| compound | symmetry | system | method | remark | result | experimental value |
|---|---|---|---|---|---|---|
| InAlO3 | R32 | -1.5% biaxial strain in the (11-20) plane | DFT-PBE | - | mean electron effective mass 0.26 m_e | - |
| Ca3Ga8 | Immm | +1% equibiaxial strain in (001) | DFT-r2SCAN | - | density of states within about 0.4 eV of the Fermi level 0.315 states/eV per atom; energy relative to the unstrained cell 1.640 meV/atom; mean in-plane stress, positive in tension 1.116 GPa | - |
| ScBi2FeO6 | R3 | - | PBE+U | doubtful | mean electron effective mass 4.38 m_e | - |
| RbVO2 | P4/mmm | - | DFT-PBEsol | - | net magnetic moment 0.50 μB/atom | - |
| YScInN3 | Cm | - | PET-OMat-S (machine-learned potential) | - | bulk modulus 160 GPa | - |
| Sn3STe2 | P-3m1 | P-3m1 order with 17% unlike pairs | DFT-PBE | - | density of states within about 0.4 eV of the Fermi level 0.083 states/eV per atom; energy relative to the P-3m1 order with 33% unlike pairs 0.479 meV/atom | - |
| KBr (potassium bromide) | P63/mmc | - | r2SCAN+D4 | - | volume 44.3 Å³/atom | KBr (Fm-3m): volume = 35.69 Å³/atom (diffraction) |
| orthorhombic potassium niobate | - | - | DFT-PBEsol | without LO-TO splitting | highest zone-center phonon frequency 574 cm-1 | highest zone-centre phonon = 601 cm⁻¹ (orthorhombic perovskite, ceramic, Raman) |